[MACE-MPA-0 (machine-learned potential)] CaPd2PGe in I4mm: bulk modulus = 88 GPa
[PET-OMat-S (machine-learned potential)] LaKS2 in #166, under uniaxial strain of +3% in the [1-100] direction: lowest optical phonon at the zone centre (negative if imaginary) = 83.09 cm⁻¹
[r2SCAN meta-GGA] Ga5InBAs7 in #160, under uniaxial strain of -3% in the [0001] direction: lowest optical phonon at the zone centre (negative if imaginary) = 33.88 cm⁻¹
[RS-DDH+SOC] HgSn2Pb2S5 in #8, +0.75% isotropic strain within the (010) plane: computed band gap = 0.78 eV
[DFT-LDA] TiCoGe in P-62m: density of states within about 0.2 eV of the Fermi level = 0.926 states/eV per atom, largest spin moment on one atom = 0.000 μB
[r2SCAN meta-GGA] RuTa3 in #225: bulk modulus = 239 GPa
[PET-OMat-S (machine-learned potential)] MgGeN2 in #160: lowest optical phonon at the zone centre (negative if imaginary) = 143.3 cm⁻¹
[GGA-PBEsol] AlIn2BAs4 in #38, at 3 GPa (remark: without LO-TO splitting): highest zone-center phonon frequency = 554 cm-1
[rev-vdW-DF2] InZnHf2 in #123: volume = 19.7 Å³/atom
[optPBE-vdW] AgPdY2 in #123, +1% isotropic strain within the (110) plane: density of states within about 0.2 eV of the Fermi level = 0.802 states/eV per atom, energy relative to the unstrained cell = 1.505 meV/atom, mean in-plane stress, positive in tension = 1.099 GPa
[SevenNet-l3i5 (machine-learned potential)] In2ScLaO6 in #148: formation energy = -2.48 eV/atom
[DFT-LDA] AuK3Rb2O2Te in #25, with the lattice vectors of Rb2K3AgO2Te: computed smallest direct gap = 1.393 eV
[GGA-PBEsol] Ti2TaHfN4 in #65: volume = 10.2 Å³/atom
[vdW-DF2] Rb4ClBr3 in Pm-3m: lowest optical phonon at the zone centre (negative if imaginary) = 34.39 cm⁻¹
[PET-OMAD-S+D3(BJ) (machine-learned potential)] BeH2 in #122, under uniaxial strain of -2.4% in the [100] direction: volume = 7.0 Å³/atom; vs measured: unstrained BeH2 (Ibam): volume = 8.09 Å³/atom (diffraction)
[PET-OMat-S (machine-learned potential)] GeSi2 in P-3m1, at 1.5 GPa: volume = 21.0 Å³/atom